* NbS2Cl2 (C2/m): r²SCAN+rVV10 E_f -1.3 eV atom⁻¹
* GeH2(NMe2)2, 140 °C: B3LYP-D3(BJ) saddle energies with OrbMol vibrations in transition-state theory log₁₀ S (selectivity for oxide) 7.78
* Cs3YAsO3(AsO4) (P3m1): r²SCAN E_f -2.2 eV atom⁻¹
* HoOF (F-43m): r²SCAN E_f -4.2 eV atom⁻¹; vs experiment: HoOF (R-3m): formation enthalpy -1220 kJ/mol (powder, 298 K, oxide melt drop solution calorimetry)